orthorhombic Cs3TaSe2Po2 (Fmm2, orthorhombic) was studied in PBEsol+SOC, where its computed minimum direct band gap equals 1.324 eV.

Within SevenNet-l3i5 (machine-learned potential), PdCu3N (Pm-3m) is found to have a V/N of 11.7 A^3/atom.

Within optB88-vdW, tetragonal Ta2Co (I4/mcm, tetragonal) (remark: doubtful: the average over energy may be far from the value at the Fermi level itself, and can even change the other way) is found to have an electronic density of states near the Fermi level (within about 0.2 eV) of 0.840 states/eV per atom.

beta-Sn (I41/amd) (+0.5% uniaxial strain along [100]) was studied in r2SCAN+rVV10, where its electronic density of states near the Fermi level (within about 0.2 eV) equals 0.436 states/eV per atom, its mean Fermi velocity ⟨vF⟩ equals 13.34 10⁵ m/s, its strain energy per atom equals 0.094 meV/atom and its tension-positive uniaxial stress equals 0.172 GPa.

tetragonal RhNiZn2 (P4/mmm, tetragonal) was studied in HSE03, where its computed band gap equals 0.00 eV.

tetragonal SrRhGa (P4/nmm, tetragonal) ((001)-plane biaxial strain: +0.75%) was studied in DFT (r2SCAN), where its lowest Γ-point phonon frequency excluding acoustic modes (imaginary reported as negative) equals 92.98 cm⁻¹.

tetragonal Nb2IrZn (P4/mmm, tetragonal) was studied in MS2, where its V/N equals 15.7 A^3/atom.

Within DFT (PBEsol), rhombohedral YLuPdZnO6 (R3, rhombohedral) is found to have an enthalpy of formation of -2.19 eV atom⁻¹.

cubic Mg6Tl2N (Fm-3m, cubic) was studied in PET-OMAD-S (machine-learned potential), where its enthalpy of formation equals -0.28 eV atom⁻¹.

Within DFT (r2SCAN), gamma′-Ni3Al (Pm-3m, cubic) ((110)-plane biaxial strain: +1.2%) is found to have an electronic density of states near the Fermi level (within about 0.2 eV) of 0.565 states/eV per atom, a mean Fermi velocity ⟨vF⟩ of 3.118 10⁵ m/s, a DOS spin polarization near EF of -62.54 %, a highest spin magnetic moment among all atomic sites of 0.352 Bohr magnetons, a strain energy per atom of 4.065 meV/atom and a mean in-plane stress (negative in compression) of 4.824 GPa. As measured, unstrained Ni3Al (cubic Cu3Au type (L1_2), Pm-3m) has an ordered moment of 0.075 μB (for Ni, magnetisation).

rhombohedral ordered Ge0.1Si0.9 (R3m, rhombohedral) was studied in DFT (PBEsol), where its enthalpy of formation equals 0.01 eV atom⁻¹.

Within MS-PBEl, orthorhombic Sc2O (Fddd, orthorhombic) is found to have a V/N of 16.0 A^3/atom.

tetragonal LiSbAs2 (I-42d, tetragonal) was studied in DFT (r2SCAN) (remark: without LO-TO splitting), where its highest optical phonon frequency at Γ equals 357 cm⁻¹.

GaAl3P2As2 (Pmm2) was studied in RS-DDH, where its computed band gap equals 2.15 eV.

tetragonal AgIn3P2Te2 (P-4m2, tetragonal) was studied in DFT-LDA, where its V/N equals 28.2 A^3/atom.

Within DFT (r2SCAN), GaAl5N5P (R3) is found to have a V/N of 11.9 A^3/atom.